Calculated properties

Cu₂CeGe₂ (I4/mmm, No. 139) / SCAN / largest local spin magnetic moment μ_spin 0.582 μ_B; vs experiment: ordered moment 0.77 μB (polycrystal, for Ce, 1.5 K, neutron powder diffraction)
AlCuRh (Pmmm, No. 47) / PBEsol / E_form 0.11 eV/atom
Al₃GaIn₂N₆ (Cm, No. 8), [010] axis strained uniaxially by +0.8% / PBEsol / calculated band gap 1.43 eV
gold diantimonide (Fm3̄m, No. 225) / r2SCAN / single-crystal elastic constant C11 89.93 GPa / single-crystal elastic constant C12 73.55 GPa / single-crystal elastic constant C44 -10.06 GPa
indium(II) sulfide (P6̄m2, No. 187) / PBE+D3(BJ) (remark: without LO-TO splitting) / highest phonon wavenumber at q = 0 (without LO–TO splitting) 289 1/cm; vs experiment: InS (Pnnm): highest zone-centre phonon 317.6 cm⁻¹ (single crystal, 300 K, Raman scattering)
Nb₂Ti₂ZrN₅ (R3m, No. 160), [0001] axis strained uniaxially by -1.2% / r2SCAN (remark: doubtful: the k-mesh, or the interpolation on it, may be too coarse) / mean density of states in a window of roughly ±0.2 eV centred on EF 0.431 states/eV per atom
Hg₄SSe₂Te (Amm2, No. 38) / PET-OMAD-S (machine-learned potential) (remark: without LO-TO splitting) / highest phonon wavenumber at q = 0 (without LO–TO splitting) 232 1/cm
chromium orthoniobate (Cmmm, No. 65), [010] axis strained uniaxially by +2.25% / PBE / magnetic moment 0.50 Bohr magnetons per atom
NaLiCr3O7 (Pm) / PBE+U / E_form -2.00 eV/atom
ordered CdS₀.₅Se₀.₅ (Cm, No. 8), biaxially strained by +1% in the (100) plane / RPBE / electron effective mass 0.10 m₀
WC-type niobium mononitride, shear strain of +1.5% between the [0001] and [11̄00] directions / PBEsol / mean nearest-neighbour (NN) spacing 2.196 Å / shortest Nb–X distance (X in the first shell) 2.196 Å / longest Nb bond length in the first coordination shell 2.229 Å
NbTiC₂ (P4/mmm, No. 123) / PBEsol / mean density of states in a window of roughly ±0.2 eV centred on EF 0.318 states/eV per atom / ⟨vF⟩ 6.427 10⁵ m/s